Calculated properties

hybrid DFT (HSE06) predicts that Rb2LiAs in Cmcm has a computed energy gap of 1.3 eV.

DFT (PBE) gives orthorhombic B₄UW in Cmmm, #65 a computed energy gap of 0.0 eV.

hybrid DFT (HSE06) predicts that K2La2O2Br5 in I4/mmm has a computed energy gap of 2.4 eV.

hybrid DFT (HSE06) gives tetragonal AuI₂Rb in I4/mcm, #140 a computed energy gap of 3.9 eV.

HSEsol gives KSnAs in P63mc a computed energy gap of 0.9 eV. In the lab, KSnAs (P63mc) shows an optical gap of 0.65 eV (from a Tauc plot for an indirect gap, at an unstated temperature, by diffuse reflectance).

DD-r2SCANH with spin-orbit coupling gives cubic BiCs₂F₆Rb in Fm3̄m, #225 a computed energy gap of 7.9 eV.

DFT (PBE) gives tetragonal Mg₂SnTe₄ in I4̄, #82 a computed energy gap of 0.9 eV.

hybrid DFT (HSE06) predicts that PtThF6 in I41/a has a computed energy gap of 4.2 eV.